Calculated properties

crystal & symmetry & case & method & remark & calculated direct band gap [eV] & experiment \\
\hline
tetragonal GeS2 & I-42d & -1.5% biaxial strain in the (110) plane, other dimensions held & PBE0@PBE & - & 4.408 & - \\
Li$_{2}$BiVO$_{6}$ & R3, #146 & - & PBE+U & - & 1.420 & - \\
rhombohedral Bi$_{2}$Te$_{3}$ & - & - & B3LYP & - & 1.239 & smallest direct gap 0.18 eV \\
InGa$_{2}$P$_{2}$As & Imm2, #44 & -2.4% axial strain in the [100] direction & HSE06@PBE & - & 1.413 & - \\
zinc-blende BP & - & ε$_{biax}$ = +2.25% in the (001) plane, all other strains zero & GW (G₀W₀@PBEsol) & - & 4.010 & BP (F-43m): smallest direct gap 4.25 eV (film, photo- and electroreflectance) \\
Pb$_{4}$Sn$_{2}$P$_{2}$O$_{13}$ & Imm2, #44 & - & DFT (PBEsol) & - & 1.384 & - \\
MgCdS2 & R3m & +1.5% biaxial strain in the (10-10) plane & HSE06@PBE & - & 2.763 & - \\
ScCl$_{3}$ & - & 2D sheet & DFT (PBEsol) & - & 3.906 & - \\
hexagonal La$_{2}$O$_{3}$ & P-3m1, #164 & - & HSE06@PBE & - & 5.844 & La2O3 (C-form, Ia-3): optical gap 5.6 eV (film, onset of strong absorption, UV absorption edge) \\
CdCl$_{2}$ & R-3m, #166 & - & HSE06@PBE & - & 4.920 & band gap 6.4 eV (single crystal, near-normal-incidence reflectance) \\
ScN & P6$_{3}$/mmc, #194 & under 10 GPa & GW (G₀W₀@PBE) & - & 2.034 & ScN (rock-salt, Fm-3m) at ambient pressure: smallest direct gap 2.1 eV \\
ordered CdS$_{0.625}$Se$_{0.375}$ & Pm, #6 & +1% uniaxial deformation along [001], cell otherwise fixed & PBE+D3(BJ) & - & 1.064 & - \\
BaSnS$_{2}$ & R-3m, #166 & in the PbSnS$_{2}$ lattice & DFT (PBE) & - & 1.113 & unstrained BaSnS2 (monoclinic, P21/c): band gap 2.4 eV \\
2H-WTe2 & P63/mmc & -1.5% biaxial strain in the (0001) plane & vdW-DF2 & - & 0.861 & - \\
cubic BAs & F-43m & - & HSE06 hybrid DFT & - & 4.127 & smallest direct gap 4.12 eV (zinc blende, 300 K, spectroscopic ellipsometry) \\
Y$_{2}$O$_{3}$ & R-3c, #167 & - & PBE0@PBE & - & 7.064 & Y2O3 (cubic, Ia-3): band gap 5.6 eV \\
WGeSiO$_{6}$ & P2, #3 & under 6 GPa & r2SCAN meta-GGA & - & 2.801 & - \\
InGa3Te2Se2 & P3m1 & - & HSE06+D3(BJ) & - & 0.599 & - \\
SnMoS$_{4}$ & P-6m2, #187 & +4.5% uniaxial deformation along [0001], cell otherwise fixed & DFT-LDA & doubtful: the gap is so narrow that the bands may be crossed or inverted & 1.149 & - \\
Na$_{3}$SbSeS$_{3}$ & R3m, #160 & ε$_{biax}$ = -2.25% in the (0001) plane, all other strains zero & HSE06@PBE & - & 2.783 & - \\
ordered MoS$_{1.5}$Se$_{0.5}$ & P3m1, #156 & +1.2% axial strain in the [11-20] direction & DFT (PBE) & - & 1.245 & - \\
zinc-blende CdTe & F-43m & +2% biaxial strain in the (111) plane & GW (G₀W₀@PBE) & - & 0.939 & unstrained CdTe (F-43m): band gap 1.45 eV (bulk) \\
Ge3Si7 & Cm & -1.2% uniaxial strain along [100] & LAK & - & 1.281 & - \\
SnO2 & R32 & - & PBE0@PBE & - & 4.465 & SnO2 (P42/mnm): band gap 3.5 eV (n-type electrode) \\
ordered Ga$_{0.5}$Al$_{0.5}$As & F-43m, #216 & - & DFT-LDA & - & 0.717 & - \\
ordered Cd$_{0.5}$Zn$_{0.5}$WO$_{4}$ & P2, #3 & +3% axial strain in the [010] direction & HSE06@PBE & - & 4.758 & - \\
ordered In$_{0.25}$Ga$_{0.25}$Al$_{0.5}$N & P3m1, #156 & +3% uniaxial deformation along [0001], cell otherwise fixed & GW (G₀W₀@PBE) & - & 1.744 & - \\
RbCaClI$_{2}$ & P4/mmm, #123 & under 4 GPa & DFT (PBE) & - & 4.054 & - \\
ordered Sn$_{0.5}$Si$_{0.5}$O$_{2}$ & Cmmm, #65 & - & GW (G₀W₀@PBE) & - & 4.317 & - \\
GeSi7 & Pmm2 & at 3 GPa & DFT-LDA & - & 0.549 & - \\
ordered PbSnI$_{3.5}$Br$_{0.5}$ & - & 2D sheet, both in-plane lattice constants changed by +4% & DFT (PBE) & - & 2.286 & - \\
SnPI & Cm, #8 & [010]–[001] shear strain: +1.12% & DFT (PBEsol) & - & 0.512 & - \\